Simulation summary

According to r2SCAN0, double perovskite cesium sodium lanthanum chloride has a formation enthalpy of -2.52 eV/atom. Experimentally, Cs2NaLaCl6 (Fm-3m) has a formation enthalpy of -2391 kJ/mol (ideal cryolite (elpasolite), cubic, single crystal, 298 K, solution calorimetry with thermochemical cycle).
According to r2SCAN, inverse Heusler RhFe2Ge has an average volume per atom of 12.7 Å3/atom.
According to r2SCAN, Rh7Ca4As6 (Im-3m, no. 229) has a formation enthalpy of -0.92 eV/atom.
At the r2SCAN level, Co5FeGe6 (Cmmm, no. 65) shows a mass per unit volume of 7.90 g/cm³, a ΔE vs. competing phases of 86 meV atom⁻¹, an atomization energy per atom of 4.33 eV/atom and a density of states at the Fermi level of 0.34 per eV per atom.
At the r2SCAN level, TlGd2 (P6_3/mmc, no. 194) shows a B_0 of 54 GPa.
At the PBE level, Sr9Ag2As2S7 (R-3m, no. 166) shows a mass per unit volume of 4.18 g/cm³, a ΔE vs. competing phases of 20 meV atom⁻¹, an atomization energy per atom of 4.08 eV/atom and a density of states at the Fermi level of 0.02 per eV per atom.
According to HSEsol, lithium aluminum ditelluride (P-4m2, no. 115) has a formation enthalpy of -0.81 eV/atom.
According to r2SCAN+U, Co2(PO4)(P2O7) (Amm2) has a formation enthalpy of -1.88 eV/atom.